Compound  Space group  System  Theory  Remark  Result  measured
LuNb₂AlC₂ (lutetium niobium aluminum carbide)  P6₃/mmc  -  r²SCAN  -  net moment 0.0 μB per atom  -
MoN  P63/mmc  -  r²SCAN  -  energy of formation -0.5 eV per atom  MoN (phase not stated): formation enthalpy = -0.363 eV/atom
Sc₂B (scandium boride)  R3̄m  wavelength: 633, thickness: 10  PBEsol, for the best-conducting or the mean polarisation  above a zero of ε1 at 3.32 eV that is too damped to count  energy of the lowest plasmon for the best-conducting or the mean polarisation 6.08 eV  -
Ba₂BiScO₆ (barium bismuth scandium oxide)  Fm3̄m  -  r²SCAN  -  volume 15 Å³ per atom  -
Hf-Al compound Hf₄Al₃  P6/mmm  -  PBEsol  -  mean linear thermal expansion at 300 K in the full quasi-harmonic approximation by PBEsol 8.4 10⁻⁶/K; share of the other modes' expansion at 300 K that stiffening modes cancel, by PBEsol 0.0 %  -
SnNbS₄ (tin niobium sulfide)  P3̄m1  -  r2SCAN, from the optical spectrum  -  plasma energy of the free electrons 2.06 eV  -
Li₂AgSb (lithium silver antimonide)  Fm3̄m  -  HSE06  -  volume 18 Å³ per atom  Li2AgSb (F-43m): volume = 17.83 Å³/atom (diffraction)
AsCdS₃  C2/m  -  r2SCAN+rVV10  -  lowest optical vibration at Γ 30 cm⁻¹; highest vibration at Γ, with the longitudinal shift 444 cm⁻¹  -
KNbCl₆ (potassium niobium chloride)  F4̄3m  temperature: 600, doping: 21  scattering in proportion to the density of states in r2SCAN with spin-orbit coupling  -  Seebeck coefficient with 10²¹ electrons per cm³ at 600 K, with scattering in proportion to the density of states -163 μV/K; Seebeck coefficient with 10²¹ holes per cm³ at 600 K, with scattering in proportion to the density of states 179 μV/K  -
BeSb₂ (beryllium antimonide)  P4̄m2  -  r2SCAN+rVV10  -  theoretical band gap 0.0 eV  -
Pt-Pb compound Pt₂Pb  Fd3̄m  -  r2SCAN+rVV10  -  energy of formation -0.2 eV per atom  -
LiZr2N2Br2  R-3m  -  rev-vdW-DF2  -  volume 17 Å³ per atom  -